Simulation summary

* YScTi2O7 (C2): DFT-PBE calculated smallest valence-to-conduction band gap at the same k-point 3.862 eV
* Tl3Br2I (P-6m2): DFT-PBEsol calculated smallest valence-to-conduction band gap at the same k-point 1.607 eV
* CsPbCl3 (R3m), ε_biax = +1% in the (0001) plane: GW (G₀W₀@PBE) calculated smallest valence-to-conduction band gap at the same k-point 3.159 eV
* BaSrTi2O6 (Fm-3m): HSE03 calculated smallest valence-to-conduction band gap at the same k-point 2.960 eV [expt.: BaSrTi2O6 (alloy, Pm-3m): smallest direct gap 3.96 eV (film, optical transmittance)]